Simulation summary

Within GW (G₀W₀@r2SCAN), AsHRb2Si (No. 11) is found to have a calculated smallest direct gap of 1.651 eV.
A 2D slab of lanthanum iodide was studied in r2SCAN meta-GGA, where its calculated smallest direct gap equals 2.517 eV.
Mo2S4Se2W (No. 187) was studied in HSE06+D3(BJ), where its calculated smallest direct gap equals 1.105 eV.
Within DFT-LDA, GeF4 (C2/c) is found to have a calculated smallest direct gap of 5.813 eV.
Within DD-RSH-CAM, N (Immm) is found to have a calculated smallest direct gap of 15.12 eV. In the lab, N2 (Pa-3) shows an optical gap of 8.5 eV (film, 6 K, VUV absorption).
Within SCAN0, rhombohedral perovskite lanthanum gallate (P = 3 GPa) is found to have a calculated smallest direct gap of 7.015 eV. In the lab, LaGaO3 (Pnma) at ambient pressure shows a band gap of 4.4 eV.
Ca4Ti3O10 (I4/mmm) was studied in r2SCAN meta-GGA, where its calculated smallest direct gap equals 2.749 eV.
C28H16N2 (C2/c) (at 1.5 GPa) was studied in HSE06+D3, where its calculated smallest direct gap equals 2.188 eV.
AlMgTe4Tl (No. 82) was studied in PBE0, where its calculated smallest direct gap equals 2.117 eV.
Within r2SCAN+rVV10, C3H6N8 (No. 2) (P = 2 GPa) is found to have a calculated smallest direct gap of 4.295 eV.
CaO6Sn3Zn2 (No. 35) was studied in HSE06+D3(BJ), where its calculated smallest direct gap equals 1.441 eV.
C10H12P2 (P-1) was studied in optB86b-vdW, where its calculated smallest direct gap equals 2.649 eV.